Crystal	Space group	System	Method	Remark	Result	expt.
CuPt-ordered InP0.5As0.5	-	(11-20) slab, 8.5-Å-thick slab	DFT (PBE)	doubtful: it includes the strain energy of another functional's geometry	surface energy γ 0.48 J m-2	-
ordered W0.75Mo0.25	Cmmm	(010) slab, 8.9-Å-thick slab	DFT (PBEsol)	-	calculated band gap 0.00 eV	-
Bi1 In1 Sb4 Te9	Cm	nanosheet, 1L nanosheet	PBEsol+D3(BJ)	doubtful	ionization potential 4.88 eV	-
O4 Si1 Ti1	Pmn21	(100) slab, 8.5-Å-thick slab	HSEsol	-	calculated direct band gap 3.743 eV	-
Co2 Ni1 Si6	P-3m1	-	DFT (PBE)	-	electronic DOS in a window of about ±0.4 eV centered on the Fermi energy 0.232 states/eV per atom	-
ordered LiGa0.5Al0.5O2	C2221	-	MACE-MPA-0 (machine-learned potential)	-	B_0 89 GPa	-
C2 Si1 Zr1	P3m1	substitutional vanadium on the silicon site (site 2 of 2), 1 out of 8	MACE-MPA-0 (machine-learned potential)	-	energy of substitution -0.18 eV	-
rock-salt RbF	Fm-3m	(001) surface, 8.6 Å film	HSE06@PBE	-	calculated direct band gap 6.763 eV	bulk RbF (NaCl structure, Fm-3m): band gap 10.35 eV
ordered Sn0.5Ge0.5	I-4m2	-	MACE-MPA-0 (machine-learned potential)	-	mixing enthalpy (reference states: Ge and Sn, both in space group Fd-3m) 24.55 meV/atom	-
ordered Ba0.75Ca0.25H2	Pm-3m	neutral Ca_{Ba}, pure-element reservoirs, 48-atom supercell	DFT (r2SCAN)	doubtful: it includes the strain energy of another functional's geometry	formation enthalpy 0.12 eV	-
NbWC	P3m1	(11-20) surface, 7.7 Å film	DFT (LDA)	-	vacuum work function 4.12 eV	-
C1 Ca1 N2	R-3m	neutral V_{Ca}, 32-atom host supercell	DFT (PBE)	doubtful: the moment doesn't fit the electron count, so bands are partly filled on this k-mesh	net μ_spin per cell 1.435 μ_B; highest spin magnetic moment among all atomic sites 0.096 μ_B	-
ordered Ta0.5Nb0.5P	Imm2	(010) slab, 10.0-Å-thick slab	DFT (PBEsol)	-	nearest-neighbor distance averaged over all atoms 2.461 Å; extent of the slab's atomic coordinates along the surface normal 8.409 Å; shortest interatomic distance d_min 2.376 Å	-
tetragonal HfO2	-	(100) slab, 5.3-Å-thick slab	HSE06@PBE	-	calculated band gap 4.25 eV	bulk HfO2 (amorphous): band gap 5.7 eV (electron energy loss spectroscopy)
Ir1 Ru1	P4/mmm	(110) slab, 7.6-Å-thick slab	DFT (PBEsol)	-	electronic DOS in a window of about ±0.2 eV centered on the Fermi energy 1.152 states/eV per atom	-
N2 Nb1 Ti1	P-3m1	-	DFT (r2SCAN)	-	calculated band gap 0.00 eV	-
ilmenite-type LiNbO3	R-3	-	HSE06@PBE	-	calculated band gap 5.89 eV	LiNbO3 (trigonal, R3c): band gap 4.0 eV
Al1 Cs1 O2	Fd-3m	Zn_{Al}, 1 out of 8	DFT (LDA)	-	net μ_spin per cell 0.999 μ_B; highest spin magnetic moment among all atomic sites 0.142 μ_B	-
ordered InSe0.5S0.5	Cm	nanosheet, 2-layer stack	HSE06@PBE	-	ionization potential 6.28 eV	-
H2 Mg1 O2	-	nanosheet	DFT (PBE)	-	electron affinity 0.35 eV	-
ordered Ga0.5Al2.5N2As	P3m1	neutral V_{Al} (site 4 of 5), 36-atom host supercell	DFT (PBE)	-	average nearest-neighbor outward relaxation at the defect site 0.417 Å; max. displacement of host atoms 0.423 Å	-
Al2 Co1 Cu3	R-3m	Pt_{Cu} (8-fold site), doped with 8.33% platinum	DFT (PBEsol)	-	electronic DOS in a window of about ±0.4 eV centered on the Fermi energy 0.754 states/eV per atom; degree of spin polarisation around E_F -23.53 %; net μ_spin per cell 2.622 μ_B; highest spin magnetic moment among all atomic sites 0.666 μ_B	-
C1 Cr1 N1 Ti1	P4/mmm	(110) slab, 4.2-Å-thick slab	MACE-MPA-0 (machine-learned potential)	-	surface energy γ 1.46 J m-2	-
K1 La1 O6 Ti2	Amm2	N_{O} (site 3 of 3), 1 out of 18	DFT (PBE)	doubtful	highest spin magnetic moment among all atomic sites 0.533 μ_B	-
Ni1 Pd1 Sn2 Zr2	R3m	neutral Pd_{Zr} (10-fold site), 24-atom host supercell	DFT (PBEsol)	-	average nearest-neighbor outward relaxation at the defect site -0.030 Å; max. displacement of host atoms 0.117 Å	-
hcp Ni	P63/mmc	(0001) surface, 6.1 Å film	DFT (PBE)	-	electronic DOS in a window of about ±0.2 eV centered on the Fermi energy 2.101 states/eV per atom; degree of spin polarisation around E_F -84.05 %; highest spin magnetic moment among all atomic sites 0.746 μ_B	-
Pb3C2Ge	P3m1	(11-20) surface, 4.0 Å film	DFT (r2SCAN)	-	electron affinity 4.17 eV	-
N2 Ta1 W1	Pmm2	-	DFT (r2SCAN)	-	length of lattice vector a 2.882 Å; b 2.906 Å; c-axis lattice parameter 5.026 Å	-
Ga3 S4 Sb1	I4/mmm	(100) slab, 13.7-Å-thick slab	DFT (LDA)	doubtful	electronic DOS in a window of about ±0.2 eV centered on the Fermi energy 0.378 states/eV per atom	-
beta-GaSe	P63/mmc	nanosheet, 3-layer stack	PBE+D3(BJ)	-	ionization potential 5.32 eV	GaSe (P-6m2): ionisation energy 5.4 eV (ultraviolet photoemission in ultrahigh vacuum)
ordered Mg0.5Zn0.5O	P-6m2	(11-20) slab, 3.5-Å-thick slab	HSE06@PBE	-	electron affinity 3.18 eV	-
ordered In0.8Ga0.2P	Imm2	(100) slab, 6.1-Å-thick slab	DFT (PBEsol)	-	ionization potential 5.25 eV	-